When C3Te2 (Cmce) is calculated with rev-vdW-DF2, the volume is 24.6 Å³ per atom. We ran r2SCAN meta-GGA on Ag6SrAs2 (P4/mmm) (at 3 gigapascals) and found that its volume is 19.4 Å³ per atom. When NiAuS2 (C2/c) is calculated with DFT (PBEsol), the volume is 16.6 Å³ per atom. When CrMg2N3 (C2/c) is calculated with SOGGA, the volume is 10.9 Å³ per atom. We ran DFT (PBEsol) on Ni4Ta3 (I4/mmm) (+1.6% equibiaxial strain in (110)) and found that its volume is 13.8 Å³ per atom. When CdP2 (Pna21) is calculated with DFT (PBEsol), the volume is 22.8 Å³ per atom. In experiments on it, the volume is 23.07 Å³/atom (diffraction). When BaPd2Ga (R-3m) (-0.5% biaxial strain in the (0001) plane) is calculated with DFT (PBEsol), the volume is 22.9 Å³ per atom. When CoVGe2 (P4/nmm) (-0.5% equibiaxial strain in (001)) is calculated with optB88-vdW, the volume is 14.0 Å³ per atom. When CuC2N3 (Cmcm) is calculated with r2SCAN+D3(BJ), the volume is 12.7 Å³ per atom. We ran CHGNet 0.3.0 (machine-learned potential) on Cd2Ge3O8 (C2/m) (+1.2% uniaxial strain along [100]) and found that its volume is 12.0 Å³ per atom. We ran DFT-LDA on monoclinic benzene (C6H6) (at 1.5 gigapascals) and found that its volume is 7.6 Å³ per atom. Experiment gives C6H6 (P21/c) at ambient pressure a volume of 8.51 Å³/atom (296 K, diffraction). We ran DFT (PBEsol) on Zn2SbV3O8 (R-3m) (remark: not the ground state) and found that its volume is 11.2 Å³ per atom. We ran DFT (PBEsol) on Ni4Pd5 (C2/m) and found that its volume is 12.9 Å³ per atom. When SrP (P63/mmc) (wurtzite starting geometry) is calculated with WC, the volume is 35.5 Å³ per atom. When SrP (P-62m) is measured, the volume is 28.14 Å³/atom (diffraction). We ran HISS on Ru3Ge (Pm-3m) and found that its volume is 14.1 Å³ per atom. We ran PET-OMAD-S (machine-learned potential) on HgBeGe2As4 (Fmm2) and found that its volume is 22.1 Å³ per atom. We ran PET-OMat-S (machine-learned potential) on CsPbBr3 (Amm2) (remark: doubtful) and found that its volume is 42.1 Å³ per atom. When CsPbBr3 (Pnma) is measured, the volume is 39.83 Å³/atom (diffraction). When Pt3Fe3Mn2 (R-3m) is calculated with PET-OMat-S (machine-learned potential) (remark: not the ground state), the volume is 14.0 Å³ per atom. We ran PET-OMat-S (machine-learned potential) on Ni2Co2PtAl5 (C2/m) and found that its volume is 12.5 Å³ per atom. When GeP2O6F2 (P-3) is calculated with rev-vdW-DF2, the volume is 12.2 Å³ per atom. When CuRh8 (I4/mmm) (at 16 gigapascals) is calculated with r2SCAN meta-GGA, the volume is 12.9 Å³ per atom. We ran r2SCAN meta-GGA on ZnCd4Se3STe (C2) (C2 ordered phase, 50% dissimilar pairs) and found that its volume is 28.0 Å³ per atom. We ran PET-MAD-S 1.6 (machine-learned potential) on Na2CdSiS4 (I-42m) and found that its volume is 24.2 Å³ per atom. When Sn4CuPd2Ni (C2/m) is calculated with DFT (PBEsol), the volume is 18.6 Å³ per atom. When MgHg2ZnSe4 (R3m) is calculated with DFT (PBEsol), the volume is 26.6 Å³ per atom. We ran r2SCAN+D3(BJ) on PtZr3S6Se2 (P3m1) (-3% equibiaxial strain in (0001)) and found that its volume is 21.8 Å³ per atom. When Cu2NiSn3 (Cmmm) is calculated with HSE06 hybrid DFT, the volume is 18.4 Å³ per atom. We ran r2SCAN-L on PdAuIn (I4mm) (-2.25% uniaxial strain along [001]) and found that its volume is 18.1 Å³ per atom. We ran DFT (PBEsol) on Ag2PbBaTe2F2 (P4mm) and found that its volume is 22.9 Å³ per atom. When W3Ta (Immm) (-3% equibiaxial strain in (100)) is calculated with EAM (force field), the volume is 15.8 Å³ per atom. When BiPOS2 (P4/nmm) (at 1 gigapascals) is calculated with rev-vdW-DF2, the volume is 18.0 Å³ per atom. We ran PET-OMat-S (machine-learned potential) on V3Mn2ReCo3Pt3 (P-1) (+1.5% biaxial strain in the (100) plane) and found that its volume is 13.2 Å³ per atom.